First-principles data

crystal & space group & case & functional & remark & result & experiment \\
\hline
SnSiO3 & Cm & - & SevenNet-l3i5 (machine-learned potential) & - & G_VRH 32.09 GPa; Hill Young's modulus EH 76.64 GPa; Poisson's ratio (Voigt–Reuss–Hill average) 0.194; longitudinal wave velocity of the polycrystalline aggregate 4.238 km/s; polycrystalline shear wave velocity 2.611 km/s; Debye characteristic temperature from elastic data 358.0 K & - \\
Al₂Ga₂InN₅ & No. 8 & - & HSE06@PBE & - & computed band-gap energy 2.86 eV & - \\
ScTaSbP & P-6m2 & - & DFT-PBEsol & - & volume per atom 19.6 A^3/atom & - \\
Ga₆Au₄Rb & No. 187 & - & PET-OMat-S (machine-learned potential) & - & c44 27.23 GPa; Poisson's ratio (Voigt–Reuss–Hill average) 0.337; longitudinal wave velocity of the polycrystalline aggregate 3.092 km/s; polycrystalline shear wave velocity 1.533 km/s; Debye characteristic temperature from elastic data 187.4 K & - \\
InCr2FeO4Br4 & - & sheet, on the lattice of InCr2FeO4Cl4 & DFT-PBE & - & total magnetic moment per atom 0.88 μB per atom & - \\
In3GaSe4 & P3m1 & -0.5% biaxial strain in the (0001) plane & rev-vdW-DF2 & - & cell length a 3.964 angstrom; lattice parameter c 16.79 angstrom; ρ 5.307 g/cc; mean nearest-neighbor separation 2.623 angstrom; distance from indium to the closest atom in its first coordination shell 2.636 angstrom; longest In bond length in the first coordination shell 2.799 angstrom & - \\
R8 Si & No. 148 & -1% biaxial strain parallel to (0001) & DFT-PBEsol & - & volume per atom 17.8 A^3/atom & unstrained Si (Fd-3m): volume 20.02 Å³/atom (diffraction) \\
Ni₈CoFe₃ & No. 10 & uniaxial strain ε = +0.75% along [001] & DFT-PBE & - & cell length a 5.032 angstrom; length of lattice vector b 3.511 angstrom; lattice parameter c 7.965 angstrom; ρ 8.641 g/cc; mean nearest-neighbor separation 2.492 angstrom; distance from iron to the closest atom in its first coordination shell 2.479 angstrom & - \\
zinc-blende CdTe & F-43m & +3% shear strain between [110] and [001] & Stillinger-Weber (force field) & without LO-TO splitting & highest Γ-point phonon frequency 170 cm-1 & unstrained CdTe (F-43m): highest zone-centre phonon 141 cm⁻¹ (Raman scattering) \\
Si3GePb2 & F222 & on the lattice of Si3GeSn2 & DFT-r2SCAN & - & electronic DOS in a window of about ±0.2 eV centered on the Fermi energy 0.385 states/eV per atom & - \\
MoGe & No. 198 & -1% biaxial strain parallel to (001) & MACE-MPA-0 (machine-learned potential) & - & strain energy per atom 2.162 meV atom⁻¹; mean in-plane normal stress in the tension-positive convention -2.324 GPa & - \\
ordered NiSi₀.₂₅Ge₀.₇₅ & No. 6 & at 3 GPa & DFT-PBEsol & - & volume per atom 12.6 A^3/atom & - \\
Sn4GeSi7 & Cm & +1% uniaxial strain along [010] & DFT-PBEsol & - & electronic DOS in a window of about ±0.4 eV centered on the Fermi energy 0.151 states/eV per atom; strain energy per atom 0.435 meV atom⁻¹; uniaxial stress (tension positive) 0.703 GPa & - \\
SnK₄S₄ & No. 215 & - & DFT (LDA) & - & Poisson's ratio (Voigt–Reuss–Hill average) 0.329; longitudinal wave velocity of the polycrystalline aggregate 3.923 km/s; polycrystalline shear wave velocity 1.978 km/s; Debye characteristic temperature from elastic data 217.4 K & - \\
In2GaAlO6 & P-6m2 & at 6 GPa & HSE06@PBE & - & computed minimum direct band gap 3.745 eV & - \\
ordered NiSn₀.₇₅Si₀.₂₅ & No. 6 & - & WC & doubtful: it includes the strain energy of another functional's geometry & formation energy -0.29 eV/atom & - \\
CuAl & No. 11 & +2% biaxial strain parallel to (010) & DFT-PBEsol & - & volume per atom 13.8 A^3/atom & unstrained CuAl (C2/m): volume 14.03 Å³/atom (diffraction) \\
K₄OI₂ & No. 139 & +1% biaxial strain parallel to (100) & DFT-PBE & doubtful: the differences between the cells may be largely numerical noise or rounding & directional harmonic mean hole mass ⟨1/mh*⟩⁻¹ 1.734 m_e & - \\
Li2BiNbO6 & R3 & -0.5% biaxial strain in the (0001) plane & DFT-PBEsol & - & strain energy per atom 0.481 meV atom⁻¹; mean in-plane normal stress in the tension-positive convention -1.049 GPa & - \\
HfGeO4 & Pmmn & - & AM05 & - & directional harmonic mean hole mass ⟨1/mh*⟩⁻¹ 1.676 m_e & - \\
HfBa₂S₄ & No. 139 & biaxially strained by +1.5% in the (100) plane, cell otherwise fixed & DFT-PBE & - & computed minimum direct band gap 1.085 eV & - \\
CuZr₂Se₄ & No. 227 & - & DFT-PBEsol & - & cell length a 10.79 angstrom; ρ 5.941 g/cc; mean nearest-neighbor separation 2.446 angstrom; distance from selenium to the closest atom in its first coordination shell 2.349 angstrom; longest Se bond length in the first coordination shell 2.349 angstrom & - \\
MnWO₄ & No. 65 & - & DFT-r2SCAN & - & electronic DOS in a window of about ±0.2 eV centered on the Fermi energy 0.244 states/eV per atom; spin polarization P close to the Fermi level 61.22 %; largest local magnetic moment (spin contribution) 3.919 μ_B & MnWO4 (P2/c): ordered moment 4.42 μB (for Mn) \\
AlGa₅N₆ & No. 156 & biaxially strained by -1.5% in the (0001) plane, cell otherwise fixed & PBEsol+D3(BJ) & - & directional harmonic mean hole mass ⟨1/mh*⟩⁻¹ 0.519 m_e & - \\